## Ti6CN5 in P2/m
SCAN results
DOS within ~0.4 eV of EF: 0.368 states/eV per atom

## CoNiSi2 in Pmc21, (010) surface, 11.5 Å film
DFT (PBEsol) results
surface formation energy: 3.33 J/m2

## 3C-SiC in F-43m, N substituting for C, 6.25% N
DFT (PBE) results
length of lattice vector a: 4.366 angstrom
avg. dopant–NN distance (4 neighbors): 1.918 angstrom
ΔV_atom/V_atom: -0.824 %

## ScAlIn2N4 in P2/m, cadmium replacing indium (site 2 of 2), -1% biaxial strain in the (001) plane (indexed on the ordered cell), 1 in 8
DFT (PBE) results
length of lattice vector a: 5.469 angstrom
unit cell dimension b: 3.170 angstrom
unit cell dimension c: 5.553 angstrom
avg. dopant–NN distance (6 neighbors): 2.335 angstrom
ΔV_atom/V_atom: 0.101 %

## Al3BAs4 in R3m, (11-20) facet, 9.6 Å thick film
hybrid DFT (HSE06) results
EA: 4.23 eV

## In2AlP3 in P1
DFT (PBEsol) results
me*: 0.11 m_0

## hcp Ir in P63/mmc, gold substitutional, substitution level 1/36
DFT (PBEsol) results
DOS within ~0.4 eV of EF: 1.184 states/eV per atom

## chalcopyrite CuInSe2 in I-42d
DFT (LDA) results
remark: doubtful: it includes the strain energy of another functional's geometry
formation energy per atom: -0.35 eV per atom
measured: formation enthalpy = -200 kJ/mol

## Na2Zn in I4/mcm, (101) facet, 11.2 Å thick film
DFT (PBE) results
mean NN distance: 2.928 angstrom
slab thickness d between the centres of the outermost atoms: 9.767 angstrom
minimum nearest-neighbour distance: 2.562 angstrom

## TaWGe2Si2, (100) film, about 8 Å thick (on the ordered crystal's own axes), with C for the outermost Ge
r²SCAN+SOC results
DOS within ~0.2 eV of EF: 0.477 states/eV per atom

## Li4C2P3N in Amm2
DFT (PBEsol) results
average volume per atom: 20.2 Å³/atom

## NaCu4Sb2 in R-3m
PET-MAD-S 1.6 (machine-learned potential) results
average volume per atom: 18.8 Å³/atom

## NbMoSSe3 in P3m1, P substituting for S (next to 3 Nb), 1 in 6
PBE+D3(BJ) results
substitution energy: 1.96 eV

## HfZr2Ni3Sn3 in Imm2
DFT (PBE) results
remark: doubtful
me*: 0.54 m_0

## Mn2AlB2 MAB phase in Cmmm
DFT (PBEsol) results
average volume per atom: 8.8 Å³/atom
measured: volume = 9.35 Å³/atom (diffraction)

## rock-salt YBi in Fm-3m, (110) surface, 13.2 Å film
DFT (PBEsol) results
mean NN distance: 3.078 angstrom
slab thickness d between the centres of the outermost atoms: 11.49 angstrom
minimum nearest-neighbour distance: 2.999 angstrom

## Al2GaNb3N8 in Pm
DFT (PBE) results
remark: doubtful
harmonic average of the effective mass of holes over crystal directions: 1.692 m_0

## Al3PAsSb in Cm, neutral aluminum vacancy (next to 1 As, 1 P and 2 Sb), 54-site supercell
DFT (PBEsol) results
calculated largest spacing between adjacent energy levels near the Fermi level: 0.204 eV
calculated E_LUMO − E_HOMO: 0.000 eV

## Ga5P4As in Imm2, (100) facet, 3.9 Å thick film
HSE06@PBE results
E_vac − E_VBM: 5.98 eV

## PaSb2 in P4/nmm
DFT (PBEsol) results
formation energy per atom: -0.53 eV per atom

## GaAl2N3 in P3m1, neutral Al vacancy (site 1 of 4), 48-atom cell
DFT (PBEsol) results
mean outward relaxation of the nearest neighbours around the defect: 0.215 angstrom
largest atomic shift in the host crystal: 0.245 angstrom

## WMoGeSi3 in Amm2, (010) facet, 6.8 Å thick film
DFT (LDA) results
work function Φ: 4.55 eV

## HfZr2TiS8 in Amm2, isolated sheet, 2-layer slab
DFT (LDA) results
remark: doubtful
E_vac − E_VBM: 6.35 eV

## GaBP2 in R3m
DFT (PBE) results
bulk modulus: 103 GPa